{"compound": "TiNiSi4", "space_group": "#166", "system": "uniaxial [11-20] strain of +1.5%", "method": "r2SCAN", "remark": "without LO-TO splitting", "highest zone-center phonon [cm⁻¹]": 422}
{"compound": "PbSnSeS", "space_group": "#25", "system": "+2% biaxial strain parallel to (100)", "method": "r2SCAN", "remark": "without LO-TO splitting", "highest zone-center phonon [cm⁻¹]": 212}
{"compound": "PbBe4SSe4", "space_group": "#119", "system": "at the lattice parameters of CdBe4SSe4", "method": "PET-MAD-S 1.6 (machine-learned potential)", "remark": "without LO-TO splitting", "highest zone-center phonon [cm⁻¹]": 598}
{"compound": "AlGa2Ge", "space_group": "#123", "method": "PBEsol", "remark": "without LO-TO splitting", "highest zone-center phonon [cm⁻¹]": 214}
{"compound": "Cs2CaCd2S4", "space_group": "#12", "system": "uniaxial [100] strain of +2.4%", "method": "PBEsol", "remark": "without LO-TO splitting", "highest zone-center phonon [cm⁻¹]": 289}
{"compound": "YScC", "space_group": "#10", "system": "uniaxial [010] strain of +2.4%", "method": "PBEsol", "remark": "without LO-TO splitting", "highest zone-center phonon [cm⁻¹]": 534}
{"compound": "BaBiSe3", "space_group": "C2/m", "method": "PBEsol", "remark": "without LO-TO splitting", "highest zone-center phonon [cm⁻¹]": 222}
{"compound": "CsI2", "space_group": "C2/m", "system": "+1% biaxial strain in the (100) plane", "method": "r2SCAN", "remark": "without LO-TO splitting", "highest zone-center phonon [cm⁻¹]": 155}
{"compound": "C40 VSi2", "method": "HISS", "remark": "without LO-TO splitting", "highest zone-center phonon [cm⁻¹]": 471}
{"compound": "ScGaN2", "space_group": "Cm", "system": "+2% uniaxial strain along [010]", "method": "HSE06", "remark": "without LO-TO splitting", "highest zone-center phonon [cm⁻¹]": 708}
{"compound": "InGa2AsSb2", "space_group": "P3m1", "system": "-3% biaxial strain in the (10-10) plane", "method": "MACE-MPA-0 (machine-learned potential)", "remark": "without LO-TO splitting", "highest zone-center phonon [cm⁻¹]": 220}
{"compound": "CBrN", "space_group": "#59", "method": "r2SCAN+D3(BJ)", "remark": "without LO-TO splitting", "highest zone-center phonon [cm⁻¹]": 2244, "experiment": "highest zone-centre phonon 2190 cm⁻¹ (polycrystal, 78 K, Raman)"}